DFT (PBEsol) gives tetragonal GeO₂ (germanium(IV) oxide) [I4₁/amd, tetragonal] a static k value of 12. Experimentally, GeO2 (P42/mnm) has a static permittivity of 14.5 (single crystal, in the basal plane, infrared reflectance).
SG4 predicts that tetragonal MgAs₂ [I4₁22, tetragonal] (remark: doubtful) has a static k value of 17.
r²SCAN+D4 predicts that K2BrCl [P4/mmm] (1 + 1 superlattice) has a static k value of 5.
DFT (PBEsol) gives cubic MgZnC [F4̄3m, cubic] (SL with (m, n) = (1, 1)) (remark: doubtful) a static k value of 20.